First-principles data

Calculations on Hf1 O6 Si2 in No. 21 with HSE06 yield a theoretical lowest direct bandgap of 6.872 eV.

Calculations on O6 Sn1 Sr2 Ti1 in No. 225 with LAK (remark: doubtful: it includes the strain energy of another functional's geometry) yield a heat of formation of -3.03 eV per atom.

With PBE+D3(BJ), we obtain for IrTe2 in P-3m1 a unit-cell edge length a of 3.939 Å, a unit-cell parameter c of 5.290 Å, a crystal density of 10.46 g/cm3 and a nearest-neighbor distance averaged over all atoms of 2.657 Å. In experiments on it, a = 3.933, c = 5.39 Å (shuangfengite) and the density is 10.3 g/cm³ (X-ray density).

With PBE, we obtain for ordered Ga0.5Al1.5O3 in No. 8 (uniaxial [001] strain of +1.6%) a harmonic average of the effective mass of holes over crystal directions of 3.296 m0.

Calculations on F8 Mn1 Sb2 in No. 14 with PBE+U yield a unit-cell edge length a of 6.125 Å, a b-axis length of 5.577 Å, a unit-cell parameter c of 12.18 Å and a β angle of the conventional unit cell of 110.9 deg.

With HSE06, we obtain for Ba3ZrTi2O9 in P4mm a theoretical lowest direct bandgap of 3.394 eV.

Calculations on CdHgZn2S4 in P3m1 (at 4 GPa) with PBE yield a harmonic average of the effective mass of holes over crystal directions of 0.340 m0.

With MACE-MPA-0 (machine-learned potential), we obtain for Ag1 I1 O3 in No. 173 a cell volume per atom of 18.2 Å³/atom. Measurements on Ag1 I1 O3 (Pca21) find a volume of 15.94 Å³/atom (diffraction).

Calculations on beta-SrSi2 in I41/amd (+2.4% uniaxial strain along [001]) with CHGNet 0.3.0 (machine-learned potential) yield a cell volume per atom of 23.3 Å³/atom. In experiments on unstrained SrSi2 (I41/amd), the volume is 22.63 Å³/atom (diffraction).

With PBE, we obtain for Al2 Pt1 Ta1 in No. 139 a density of states N(E) averaged over approximately EF ± 0.2 eV of 0.588 states/eV per atom and an average vF of 3.534 10⁵ m/s.

With PBEsol, we obtain for Fe3 Li3 O8 Pd1 in No. 166 ((0001)-plane biaxial strain: +0.8%) a net spin moment of 0.98 μB/atom.

Calculations on Hf1 O6 Sn1 Zr1 in No. 156 with MACE-MPA-0 (machine-learned potential) yield a cell volume per atom of 11.2 Å³/atom.

With r2SCAN, we obtain for TaSiC2 in P3m1 a density of states N(E) averaged over approximately EF ± 0.4 eV of 0.214 states/eV per atom.

With revPBE, we obtain for Ag1 Cu2 Sn1 in No. 216 a density of states N(E) averaged over approximately EF ± 0.2 eV of 0.232 states/eV per atom and an average vF of 11.40 10⁵ m/s.

Calculations on CoPb2TeO6 in Fm-3m with PBE (remark: not the ground state) yield a net spin moment of 0.31 μB/atom.

Calculations on Ca1 Li4 Mg1 Si2 in No. 160 ((0001)-plane biaxial strain: +2%) with PBEsol yield a (0001) out-of-plane strain of -6.743 %.